We ran DFT-PBEsol on NaGe2 [P-3m1] and found that its B_0 is 32 GPa. We ran rev-vdW-DF2 on Hf2ZrTiS2Se6 [Cm] ((100)-plane biaxial strain: -1.5%) and found that its volume per atom is 22.9 Å³ per atom. When YSc2Ga2N5 [R3m] is calculated with PET-OMat-S (machine-learned potential), the c44 is 59.69 GPa, the Voigt-Reuss-Hill Poisson ratio ν_VRH is 0.346, the longitudinal wave speed c_L in a polycrystal is 6.844 km/s, the shear sound speed (polycrystalline) is 3.320 km/s and the Θ_D (elastic) is 492.9 K. When K2Ag4Fe2O5 [P21/c] is calculated with PBE+U, the total magnetic moment per atom is 0.00 Bohr magnetons per atom. We ran DFT-PBEsol on CrMoO6 [P4212] (remark: doubtful: it includes the strain energy of another functional's geometry) and found that its heat of formation is -1.73 eV atom⁻¹. When HfSnSe4 [C2/m] ((100)-plane biaxial strain: +1.2%) is calculated with PBE+D3(BJ), the volume per atom is 25.5 Å³ per atom. We ran DFT-PBEsol on ZrSe2 [Fm-3m] (remark: without LO-TO splitting) and found that its highest phonon wavenumber at q = 0 (without LO–TO splitting) is 155 1/cm. When ZnSnSb2 [I-42d] ((001)-plane biaxial strain: -1.2%) is calculated with SevenNet-0 (machine-learned potential), the total energy per atom referenced to zero strain is 0.989 meV atom⁻¹ and the mean in-plane stress (negative in compression) is -0.406 GPa. When Mn6PbGaC2 [P4/mmm] is calculated with SevenNet-0 (machine-learned potential), the heat of formation is 0.00 eV atom⁻¹. When Sc2MnSe4 [Fd-3m] (-1.5% uniaxial strain along [001]) is calculated with SevenNet-l3i5 (machine-learned potential), the volume per atom is 24.7 Å³ per atom. We ran RPBE on YN [Fm-3m] (keeping the InN lattice) (remark: without LO-TO splitting) and found that its highest phonon wavenumber at q = 0 (without LO–TO splitting) is 251 1/cm. We ran DFT (LDA) on Mn2AuGa [P4/mmm] and found that its near-Fermi-level density of states (DOS, window half-width ≈ 0.4 eV) is 0.671 states/eV per atom and its maximum atom-resolved spin moment is 3.361 μB. We ran DFT-PBEsol on TaN [P-62m] (+1% biaxial strain in the (0001) plane) (remark: doubtful) and found that its near-Fermi-level density of states (DOS, window half-width ≈ 0.2 eV) is 0.099 states/eV per atom. When LaTiRu2O6 [R3] is calculated with DFT-PBE, the total magnetic moment per atom is 0.10 Bohr magnetons per atom. We ran DFT-r2SCAN on ordered Mg0.875Zn0.125O [Cmmm] and found that its computed direct band gap is 4.745 eV. When Hf4Ta2CN5 [P-3m1] is calculated with DFT-PBEsol, the volume per atom is 11.1 Å³ per atom. As measured, HfO2 (P21/c) has a band gap of 5.9 eV. When rutile HfO2 is calculated with GW (G0W0@PBE), the computed bandgap energy is 5.54 eV. We ran DFT (LDA) on CoNi4Si10 [R-3m] and found that its volume per atom is 12.5 Å³ per atom. Measurements on unstrained BaZrO3 (cubic perovskite, Pm-3m) find a band gap of 4.76 eV (UV-visible transmittance). When cubic perovskite BaZrO3 (under +0.75% shear between [001] and [110]) is calculated with HSEsol, the computed bandgap energy is 4.57 eV. In experiments on unstrained TiO2 (anatase, I41/amd), the hole mass is 0.8 m_e (298 K). When TiO2 [Fm-3m] (keeping the HfO2 lattice) is calculated with DFT-r2SCAN, the harmonic mean of the directional hole effective masses is 0.574 m0. When a sheet of Nb2W2MoS10 is calculated with r²SCAN+SOC (remark: doubtful: it includes the strain energy of another functional's geometry), the heat of formation is -1.03 eV atom⁻¹. When LiScS2 [R-3m] ((0001)-plane biaxial strain: -2%) is calculated with PBE+D3(BJ)-ATM, the volume per atom is 16.6 Å³ per atom. When Mn3SnN [R-3m] (+0.5% biaxial strain in the (0001) plane) is calculated with DFT-PBE, the a-axis length is 5.591 Å, the c lattice constant is 7.063 Å, the calculated density is 7.751 g/cm^3, the average nearest-neighbor distance ⟨d_NN⟩ is 2.157 Å, the shortest Sn nearest-neighbour distance is 2.796 Å and the distance from tin to the furthest atom in its first coordination sphere is 2.854 Å. We ran DFT-PBE on Hf3ZrTi2N6 [Pm] ((001)-plane biaxial strain: +0.75%) and found that its distance from titanium to the furthest atom in its first coordination sphere is 2.275 Å and its out-of-plane strain ε_⊥ for the (001) orientation is -0.586 %.